DFT results

r2SCAN+rVV10 run on CeRu2CP(132) surface (Cmcm, #63) finished: work function = 3.6 eV
r2SCAN+rVV10 run on Sc5Si3(10-12) surface (P6_3/mcm, #193) finished: work function = 3.8 eV
r²SCAN run on Lu5Pb3(0001) surface (P6_3/mcm, #193) finished: work function = 2.8 eV
r²SCAN run on FeCo6 (C2/m), (40-1) surface finished: work function = 4.8 eV
r²SCAN run on Zr3Ni2Ge3(001) surface (Cmcm, #63), spin-restricted finished: work function = 4.6 eV
r2SCAN+rVV10 run on PtBiSb(201) surface (P2_13, #198) finished: work function = 4.6 eV
r²SCAN run on B2 TiRu(111) surface (Pm-3m, #221) finished: work function = 3.8 eV
r²SCAN run on Ta2Ni3(001) surface (I4/mmm, #139) finished: work function = 5.2 eV
r²SCAN run on Mn2AgZn9(111) surface (P4/mmm, #123) finished: work function = 4.2 eV
r²SCAN run on Cr3IrN(110) surface (Pm-3m, #221) finished: work function = 3.9 eV
r²SCAN run on PdAuPb (Cmcm), (041) surface finished: work function = 4.3 eV
r²SCAN run on CuAl2-type Ta2Ni(211) surface, spin-restricted finished: work function = 4.5 eV
r²SCAN run on orthorhombic iridium monosilicide(010) surface finished: work function = 4.9 eV; vs measured: IrSi (Pnma): work function 5.08 eV (photoemission in UHV)
r²SCAN run on SrSc2O (R-3m), (11-20) surface finished: work function = 2.7 eV
r²SCAN run on Pd2HfGa(331) surface (Fm-3m, #225) finished: work function = 4.4 eV
r²SCAN run on Pd6Ag3Ge(31-1) surface (P2_1/m, #11) finished: work function = 4.8 eV
r2SCAN+rVV10 run on ZrTi2(11-20) surface (P6/mmm, #191) finished: work function = 4.4 eV
r²SCAN run on Sc5Co2(311) surface (C2/c, #15), spin-restricted finished: work function = 2.9 eV
r2SCAN+rVV10 run on V5Ge3(111) surface (I4/mcm, #140) finished: work function = 4.4 eV
r²SCAN run on TaV3C2(211) surface (Imma, #74) finished: work function = 3.5 eV
r²SCAN run on Hf5CuPb3(0001) surface (P6_3/mcm, #193) finished: work function = 3.6 eV
r²SCAN run on Mg2PtGe2(112) surface (C2/m, #12) finished: work function = 4.3 eV
r²SCAN run on Dy2Ni3Si5(121) surface (Ibam, #72), spin-restricted finished: work function = 3.3 eV
r²SCAN run on B33 HfPt (Cmcm), (111) surface finished: work function = 4.1 eV
r²SCAN run on La2CCl(10-14) surface (R-3m, #166) finished: work function = 1.6 eV
r2SCAN+rVV10 run on NbGaGe(010) surface (Cmcm, #63) finished: work function = 4.3 eV
r²SCAN run on Ti3S(131) surface (Cmcm, #63) finished: work function = 3.5 eV
r²SCAN run on TiV2C3 (Immm), (010) surface finished: work function = 4.0 eV
r2SCAN+rVV10 run on HgSn3SbP (P21/m), (10-2) surface finished: work function = 4.3 eV
r²SCAN run on YZr4N4(101) surface (C2/m, #12) finished: work function = 2.8 eV
r²SCAN run on Zr2TaSi2(100) surface (P4/mbm, #127) finished: work function = 3.9 eV
r²SCAN run on Ni2In3(01-11) surface (P-3m1, #164), spin-restricted finished: work function = 4.2 eV